formula; space group; theory; remark; formation energy [eV/atom]; expt.
scheelite-type barium molybdate; -; PBEsol; -; -2.64; formation enthalpy = -1548 kJ/mol (scheelite, tetragonal, powder, 298.15 K, solution calorimetry)
rhombohedral N2TiW; R-3m, #166; PET-OMat-S (machine-learned potential); -; -0.85; -
orthorhombic CoFe2; Fmmm, #69; PET-OMat-S (machine-learned potential); -; -0.01; -
LaAgOS; P4/nmm; PBEsol; -; -2.06; -
LuFe2B2C; I4/mmm; PET-OMat-S (machine-learned potential); -; -0.41; -
trigonal Hf2O8PbSi; P3m1, #156; PBEsol; -; -2.36; -
trigonal C2K2Pt; P-3m1, #164; PET-MAD-S 1.6 (machine-learned potential); -; -0.22; -
trigonal Hf5N6Ti; P-3m1, #164; r2SCAN+SOC; doubtful: it includes the strain energy of another functional's geometry; -1.87; -
MnFeSi4; I422; MACE-MPA-0 (machine-learned potential); -; -0.25; -
monoclinic Bi3SbTe6; C2/m, #12; PBE+D3(BJ); -; -0.21; -
orthorhombic copper aluminum diselenide (CuAlSe2); Amm2, #38; LDA; -; -0.37; -
monoclinic Al2LaO6Sc; P2_1/c, #14; PBE; -; -3.06; -
Hf3TiN4; R-3m; PET-OMat-S (machine-learned potential); -; -1.79; -
Li13Ge5; P-3m1; PBEsol; -; -0.38; -
tetragonal Ca2O6SnTi; P4/mmm, #123; SevenNet-l3i5 (machine-learned potential); -; -2.57; -
MgCdZn2O4; Pm; MACE-MPA-0+D3(BJ) (machine-learned potential); -; -1.77; -
LaBiN2Br2; Pmm2; PBEsol; doubtful: it includes the strain energy of another functional's geometry; -0.45; -
tetragonal Cd4MgSe2Te3; I-4m2, #119; RPBE; -; -0.65; -
Si3CO8; C2/m; MACE-MPA-0+D3(BJ) (machine-learned potential); -; -1.96; -
rhombohedral CuF4In; R-3m, #166; SevenNet-0 (machine-learned potential); -; -1.87; -
cubic BaCrNbO6Pb; F-43m, #216; PBEsol; -; -2.37; -
orthorhombic IrRu2; Immm, #71; SevenNet-l3i5 (machine-learned potential); -; 0.00; -
Ag2CdTl; Pmm2; LDA; doubtful: it includes the strain energy of another functional's geometry; 0.12; -
RhNiAl2; P4/mmm; PBEsol; -; -0.85; -